| formula | symmetry | system | observed | method | result |
|---|---|---|---|---|---|
| Sc2S3 (scandium sulfide) | R-3, no. 148 | P = 0.5 GPa | Sc2S3 (Fddd) at ambient pressure: band gap = 2.53 eV (powder, diffuse reflection spectroscopy) | PBEsol | calculated lowest direct bandgap 1.609 eV |
| Ti4CoCu3 | P4mm | - | - | PBEsol | calculated band gap Eg 0.00 eV |
| Al4CO4 | Cmc21, no. 36 | +2.25% [001] uniaxial strain | unstrained Al4CO4 (Cmc21): volume = 12.46 Å³/atom (diffraction) | r2SCAN | average volume per atom 12.5 Å^3/atom |
| ordered Li3As0.5P0.5 | P-6m2, no. 187 | - | - | PET-OMAD-S (machine-learned potential) | average volume per atom 15.0 Å^3/atom |